Calculated properties

1. TiPtSi [#216], iridium-on-platinum substitution, 1 in every 8 substituted: PBE (remark: doubtful: the moment doesn't fit the electron count, so bands are partly filled on this k-mesh) computed largest gap near E<sub>F</sub> 0.812 eV, computed HOMO-LUMO energy gap ΔE<sub>HL</sub> 0.000 eV
2. alpha-NaHg, (001)-oriented surface, thickness t = 10.7 Å: LDA work function 3.2 eV
3. WGeSi [#63], (100)-oriented surface, thickness t = 4.6 Å: PBEsol surface energy γ 2.1 J m⁻²
4. In<sub>4</sub>AlGaP<sub>4</sub>As<sub>2</sub> [#3]: PBEsol computed largest gap near E<sub>F</sub> 0.636 eV, computed HOMO-LUMO energy gap ΔE<sub>HL</sub> 0.636 eV
5. ScN, (001) film, about 11 Å thick, with In for the outermost Sc: revPBE E<sub>vac</sub> − E<sub>VBM</sub> 3.8 eV
6. Co<sub>2</sub>Ni<sub>2</sub>AsP<sub>3</sub> [#25]: PBE enthalpy of formation -0.4 eV/atom
7. ordered In<sub>0.5</sub>Ga<sub>0.5</sub>P [#6], neutral gallium on the indium site (site 1 of 3), 24-atom supercell: HSE06@PBE computed largest gap near E<sub>F</sub> 1.588 eV, computed HOMO-LUMO energy gap ΔE<sub>HL</sub> 1.588 eV; vs observed: undoped In0.5Ga0.5P (alloy, F-43m): band gap = 1.9 eV (298 K, direct, random alloy (disordered Ga/In))
8. RuTeSe [#31], (010)-oriented surface, thickness t = 18.5 Å: PBE E<sub>vac</sub> − E<sub>VBM</sub> 4.6 eV
9. gallium selenide [#194], (10-10)-oriented surface, thickness t = 13.3 Å: r2SCAN work function 4.9 eV; vs observed: GaSe (P-6m2): work function = 5.2 eV (ultraviolet photoemission in ultrahigh vacuum)
10. ordered Hf<sub>0.25</sub>Ti<sub>0.75</sub>Si<sub>2</sub> [#21], gallium-on-silicon substitution (site 1 of 3), 1 in every 16 substituted: PBE (remark: doubtful: it includes the strain energy of another functional's geometry) substitution energy 0.6 eV
11. WSSe [#160], freestanding sheet, layer count 3: LDA (remark: doubtful) E<sub>vac</sub> − E<sub>VBM</sub> 4.1 eV
12. Co<sub>4</sub>Al<sub>3</sub>Fe [#229], molybdenum-on-iron substitution, 1 in every 4 substituted: PBE unit cell dimension a 5.729 angstrom, mean dopant–neighbour distance over the 8 closest atoms 2.489 angstrom, ΔV/V (per-atom volumes) 1.589 %
13. PdNiSi2 [Pmc21], (010) surface, 5.9 Å film: PBE surface energy γ 1.7 J m⁻²
14. ordered CuSe<sub>0.5</sub>Te<sub>0.5</sub> [#25], freestanding sheet, number of layers: 1: r²SCAN+rVV10 (remark: doubtful) average DOS within approximately ±0.2 eV of the Fermi level 0.358 states/eV per atom
15. SrCuP [#194], lead-on-copper substitution, 1 in every 8 substituted: PBEsol average DOS within approximately ±0.4 eV of the Fermi level 0.209 states/eV per atom
16. GeSi11 [Cm], neutral Si vacancy (site 9 of 11), 36-atom cell: LDA (remark: doubtful) total magnetization of the cell 0.500 μ_B, largest single-site spin moment (m<sub>max</sub>) 0.236 μ_B
17. ZnAl [#166]: WC (remark: doubtful: it includes the strain energy of another functional's geometry) enthalpy of formation 0.0 eV/atom
18. AgGaNBr [R3m], (11-20) surface, 10.0 Å film: PBEsol E<sub>vac</sub> − E<sub>VBM</sub> 6.2 eV
19. In<sub>3</sub>Al<sub>3</sub>P<sub>3</sub>SbAs<sub>2</sub> [#6]: PET-OMat-S (machine-learned potential) shear modulus (VRH average) 30.77 GPa, VRH Young's modulus 78.40 GPa, highest Γ-point phonon frequency of the simulation cell 398.9 cm⁻¹, mixing energy relative to InAlPAs and InAlPSb in the Pmm2 structure 5.404 meV per atom, Poisson's ratio (Hill) 0.274, calculated Vickers hardness (empirical relation) 4.646 GPa
20. orthorhombic magnesium germanium nitride [#33], (010)-oriented surface, thickness t = 13.3 Å: PBE E<sub>vac</sub> − E<sub>VBM</sub> 5.5 eV
21. ordered CrI<sub>1.5</sub>Br<sub>1.5</sub>, freestanding sheet: LDA magnetic moment 0.8 μB per atom
22. Ca<sub>4</sub>SnPbO<sub>8</sub> [#10]: mBJ effective mass of electrons 0.76 m₀
23. LiGaO2 [P41212], (001) surface, 8.0 Å film: PBEsol average nearest-neighbor distance 1.831 angstrom, film thickness (nucleus to nucleus) 6.594 angstrom, shortest interatomic distance 1.740 angstrom
24. Rb<sub>2</sub>O<sub>6</sub>IBr [#160], neutral oxygen self-interstitial, 30-atom supercell, elemental reference states: r²SCAN+rVV10 (remark: doubtful: it includes the strain energy of another functional's geometry) formation energy 1.6 eV